Computed values

compound, space group, system, experimental value, method, remark, result
BiPTi2(11-20) surface, P63/mmc, 9.1 Å thick film, -, r2SCAN, -, electron work function 4.25 eV
Cd4GeSe6, Cc, "P replacing Se (site 1 of 6), 1-in-24 replacement", -, r2SCAN, -, cell parameter a 13.03 Å; b lattice parameter 7.527 Å; lattice constant c 12.97 Å; mean distance between the dopant and its 3 nearest neighbours 2.462 Å; atomic volume change ΔΩ/Ω0 0.233 %
CoHf2N2, I4/mmm, -, -, r2SCAN, -, elastic tensor component C33 532.4 GPa; elastic tensor component C44 125.8 GPa; Poisson's ratio (Voigt–Reuss–Hill average) 0.244; polycrystalline longitudinal sound velocity 6.177 km/s; isotropic aggregate VS 3.594 km/s; ΘD (elastic) 524.9 K
MgY2GeO6, R-3, "(11-20) surface, 5.4 Å film", -, r2SCAN+rVV10, -, ionisation energy 6.53 eV
KCuS, Pnma, "Ni substituting for Cu, 1 in 8", -, LDA, -, theoretical energy gap between occupied and unoccupied states 0.000 eV
La3Ag4Sn2Ge2, C2/m, "(110) surface, 6.5 Å film", -, r2SCAN, -, electron work function 3.28 eV
Sc3Rh4Zn, R-3m, -, -, PBEsol, "doubtful: the k-mesh, or the interpolation on it, may be too coarse", "near-Fermi-level density of states (DOS, window half-width ≈ 0.4 eV) 0.320 states/eV per atom"
ilmenite-type ZnGeO3, R-3, "Ni substituting for Zn, 1 in 8", -, HSE06, -, energy of substitution 0.06 eV
CoNi3Cu4, R3m, -, -, r2SCAN, -, "near-Fermi-level density of states (DOS, window half-width ≈ 0.2 eV) 0.707 states/eV per atom; electron spin polarization in an energy window around EF -55.24 %; maximum local spin moment 1.926 μB"
Al5CrV3, Imm2, -, -, PBEsol+DMFT, -, max. long-lived d moment (PM state) 1.131 μB; largest instantaneous d-shell moment m_inst 2.323 μB; quasiparticle mass renormalization 1.691
MnNb8(100) surface, I4/mmm, 4.8 Å thick film, -, optB88-vdW, -, "near-Fermi-level density of states (DOS, window half-width ≈ 0.2 eV) 1.192 states/eV per atom"
Pt2AgSe4, I41/amd, -, -, PBEsol, -, cell parameter a 7.563 Å; lattice constant c 10.66 Å
Sn3Si3CGe5, Cm, "P substituting for Ge (site 1 of 5), 1 in 15", -, LDA, doubtful: it includes the strain energy of another functional's geometry, energy of substitution 0.02 eV
Mg3Cd3S2Se4, P3m1, "neutral Cd-on-Mg antisite (next to 3 S and 1 Se), 36-atom cell", -, HSE06, -, theoretical largest spacing between adjacent energy levels near the Fermi level 2.047 eV; theoretical energy gap between occupied and unoccupied states 2.047 eV
Al10MnRu5, I4mm, -, -, PBEsol, -, ΔEf -0.59 eV atom⁻¹
CuHf5Rh4, P4/mmm, -, -, r2SCAN, -, cell parameter a 3.284 Å; lattice constant c 15.86 Å
Ag2Al4Cu(110) surface, Imm2, 11.3 Å thick film, -, LDA, -, "near-Fermi-level density of states (DOS, window half-width ≈ 0.2 eV) 0.317 states/eV per atom"
BiS6Sc3(010) surface, P21/m, 3.8 Å thick film, -, PET-MAD-S 1.6 (machine-learned potential), -, surface energy 0.40 J/m^2
AsGa6P5, P2, "neutral Ga vacancy (next to 1 As and 3 P), cell size N_atoms = 24", -, SCAN, -, theoretical largest spacing between adjacent energy levels near the Fermi level 1.397 eV; theoretical energy gap between occupied and unoccupied states 0.000 eV
Ba2Cu3O5, Immm, -, -, PBEsol, -, ΔEf -1.46 eV atom⁻¹
BaF4H2O2Te, Pmn21, -, optical gap = 5.9 eV, HSE06, -, theoretical largest spacing between adjacent energy levels near the Fermi level 6.487 eV; theoretical energy gap between occupied and unoccupied states 6.487 eV
GdBiO4, P21/c, "(001) surface, 7.7 Å film", -, r2SCAN, -, CBM depth below vacuum 5.24 eV
ordered Mg0.5Cd0.5S(010) surface, Pmc21, 21.1 Å thick film, -, PBEsol, -, theoretical Eg^dir 2.138 eV
AlHfPd14, P4/mmm, "neutral Pd vacancy (site 3 of 5), 32-atom cell, μi = μi(pure element)", -, HSE06, doubtful: it includes the strain energy of another functional's geometry, E_form 1.59 eV
GdRhSi(110) surface, Pnma, 7.3 Å thick film, -, HSE06, -, theoretical energy band gap 0.00 eV
Cu4GaPd7(10-10) surface, P-3m1, 11.0 Å thick film, -, HSE06, -, electron work function 4.69 eV
F4Fr5H, I4/m, -, -, HSE06, -, average electron effective mass 0.61 m0
Pt8Ti(100) surface, I4/mmm, 16.6 Å thick film, -, r2SCAN+SOC, -, "near-Fermi-level density of states (DOS, window half-width ≈ 0.2 eV) 1.002 states/eV per atom"
Sb2Se2Te, R3m, "Re substituting for Sb (next to 6 Se), 7.14% Re", -, HSE06, -, cell spin magnetic moment 2 μB; maximum local spin moment 1.720 μB
CuRbS3U, Cmcm, "P replacing S (5-fold site), 1-in-18 replacement", -, BEEF-vdW, -, "near-Fermi-level density of states (DOS, window half-width ≈ 0.4 eV) 0.601 states/eV per atom; electron spin polarization in an energy window around EF 99.25 %; cell spin magnetic moment 11 μB; maximum local spin moment 2.047 μB"
AlFe5Mn2, I4/mmm, -, -, HISS, "doubtful: the run may have ended in a false, metastable or unconverged electronic or spin state", "near-Fermi-level density of states (DOS, window half-width ≈ 0.2 eV) 0.332 states/eV per atom; electron spin polarization in an energy window around EF -46.39 %; maximum local spin moment 2.943 μB"
Ti2MoAu, Fm-3m, "(110) surface, 4.5 Å film", -, r2SCAN+SOC, -, electron work function 4.41 eV